Simulation summary

PBEsol gives Ti2NiAu (space group P4mm) a heat of formation of -0.40 eV per atom.

r²SCAN gives rhombohedral Cs4 P2 Zn1 (space group R3̄m, #166) (+0.8% biaxial strain in the (0001) plane) an E_strain of 0.542 meV per atom and a mean biaxial stress (tension positive) of 0.249 GPa.

vdW-DF-cx gives InRh2NiC (space group P4/mmm) (on the lattice of MgRh2NiC) a total magnetic moment per atom of 0.00 Bohr magnetons per atom.

PBEsol predicts that K2Tl3InBr6 (space group C2) has a heat of formation of -1.18 eV per atom.

LDA predicts that cubic Cd1 H6 Ir1 Na1 (space group F4̄3m, #216) (at 7.5 GPa) (remark: without LO-TO splitting) has a highest phonon wavenumber at q = 0 (without LO–TO splitting) of 2133 cm⁻¹.

r²SCAN+SOC gives cubic Au1 Ni3 (space group Pm3̄m, #221) a total magnetic moment per atom of 0.49 Bohr magnetons per atom. In the lab, Ni0.75Au0.25 (alloy, Fm-3m) shows a saturation moment per atom of 0.32 μB (quenched solid solution, from saturation magnetisation extrapolated to 0 K).

PBEsol predicts that hexagonal C1 Hf1 Sb1 Ti1 (space group P6₃mc, #186) has a volume of 15.7 A^3/atom.

WC predicts that half-Heusler YNiBi (at 8 GPa) (remark: doubtful: the gap is so narrow that the bands may be inverted) has an effective mass of electrons of 0.68 mₑ.

r²SCAN predicts that PbZn3STe3 (space group R3m) (on the lattice of HgZn3STe3) (remark: without LO-TO splitting) has a highest phonon wavenumber at q = 0 (without LO–TO splitting) of 319 cm⁻¹.

LDA predicts that beta-Ga2O3 (space group C2/m) has a volume of 10.6 A^3/atom. When it is measured, the volume is 10.44 Å³/atom (273 K, diffraction).

HSE06 gives rhombohedral Hg1 Mg2 Te5 Zn2 (space group R3m, #160) (+4.5% shear strain between [0001] and [11-20]) a calculated lowest direct band-gap energy E_dir of 1.416 eV, an E_strain of 2.883 meV per atom and a tangential stress of 0.638 GPa.

SevenNet-l3i5 (machine-learned potential) gives cubic Cu1 P1 Ru1 (space group F4̄3m, #216) (remark: without LO-TO splitting) a highest phonon wavenumber at q = 0 (without LO–TO splitting) of 305 cm⁻¹.

PET-MAD-S 1.6 (machine-learned potential) predicts that cubic Au1 Hf1 In1 (space group F4̄3m, #216) has a heat of formation of -0.45 eV per atom.

HSE06 gives orthorhombic Al1 As1 In4 N4 (space group Imm2, #44) a volume of 16.5 A^3/atom.

PBEsol gives tetragonal Lu1 O4 Sb1 (space group I4₁/a, #88) (remark: doubtful: two programs disagree under PBEsol; without LO-TO splitting) a highest phonon wavenumber at q = 0 (without LO–TO splitting) of 711 cm⁻¹.

PET-OMAD-S (machine-learned potential) gives tetragonal Ba2 N4 Ti1 Zr1 (space group I4̄, #82) (remark: without LO-TO splitting) a highest phonon wavenumber at q = 0 (without LO–TO splitting) of 793 cm⁻¹.

rVV10 predicts that orthorhombic B1 C1 V2 (space group Amm2, #38) has a DOS near E_F (about ±0.2 eV) of 0.538 states/eV per atom and a ⟨v_F⟩ of 3.731 10⁵ m/s.

PET-OMAD-S (machine-learned potential) predicts that orthorhombic lead difluoride (remark: without LO-TO splitting) has a highest phonon wavenumber at q = 0 (without LO–TO splitting) of 336 cm⁻¹. As measured, PbF2 (Fm-3m) has a highest zone-centre phonon of 257 cm⁻¹ (300 K, Raman scattering).

r²SCAN predicts that monoclinic Ba1 O3 Pb1 Pt1 (space group C2/m, #12) has a heat of formation of -1.52 eV per atom.

PBEsol gives tetragonal Ag2 Au1 In1 (space group I4/mmm, #139) a volume of 17.8 A^3/atom.

SevenNet-l3i5 (machine-learned potential) gives LiZn2GaO4 (space group I-42m) a c44 of 67.73 GPa, a ν_H of 0.330, a polycrystalline longitudinal elastic wave velocity v_l of 5.843 km/s, a v_t (polycrystal) of 2.946 km/s and a Debye temperature derived from elastic moduli of 431.5 K.

mBEEF predicts that FrLuTe2 (space group P63/mmc) has an effective mass of electrons of 0.48 mₑ.

PBEsol gives fluorite-type PtGa2 (space group Fm-3m) (+1% uniaxial strain along [001]) a ρλ figure of merit for basal-plane transport of 8.195 10⁻¹⁶ Ω m², a ρ_0λ along c of 7.764 10⁻¹⁶ Ω m², an E_strain of 0.220 meV per atom and a uniaxial stress σ (positive in tension) of 0.400 GPa.

BEEF-vdW predicts that wolframite-type InVO4 (space group P2/c) (-3% biaxial strain in the (001) plane) has an E_strain of 17.48 meV per atom and a mean biaxial stress (tension positive) of -8.140 GPa.

HSE06 gives monoclinic Nb1 Pd8 Pt2 Ta1 (space group C2/m, #12) (+4.5% uniaxial strain along [100]) a DOS near E_F (about ±0.4 eV) of 0.413 states/eV per atom, an E_strain of 16.14 meV per atom and a uniaxial stress σ (positive in tension) of 7.599 GPa.

MVS predicts that isoferroplatinum (FePt₃) (-1.6% biaxial strain in the (001) plane) (remark: not the ground state) has a DOS near E_F (about ±0.2 eV) of 0.611 states/eV per atom, a ⟨v_F⟩ of 4.451 10⁵ m/s, a degree of spin polarisation around E_F of -53.11 % and a maximum local spin moment of 3.502 Bohr magnetons. In the lab, unstrained FePt3 (Cu3Au type, Pm-3m) shows an ordered moment of 3.3 μB (for Fe, 0 K, saturation moment).

SCAN gives PdSb2 (space group Pnnm) (+1.2% uniaxial strain along [010]) a volume of 23.6 A^3/atom. As measured, unstrained PdSb2 (Pa-3) has a volume of 22.45 Å³/atom (diffraction).

r²SCAN gives orthorhombic Mo4 Ta1 W3 (space group Pmmm, #47) (on the lattice of TaV3Mo4) an EPC constant λ of 0.240 and a mean free path of electrons at room temperature of 22.16 nm.

HISS predicts that chalcopyrite beryllium silicon nitride (space group I4̄2d, #122) has a calculated bandgap of 5.70 eV.

r²SCAN gives tetragonal Al6 Ir1 Rh1 Ti1 (space group P4mm, #99) a volume of 17.6 A^3/atom.

HSE06+BSE gives rhombohedral Hf3 N8 Si3 (space group R3̄m, #166) a refractive index n at 589 nm with electron-hole interaction of 2.791.

PBEsol predicts that BaZrCu (space group P4/nmm) (remark: doubtful) has a Drude ħω_p (c-axis component) of 2.359 eV.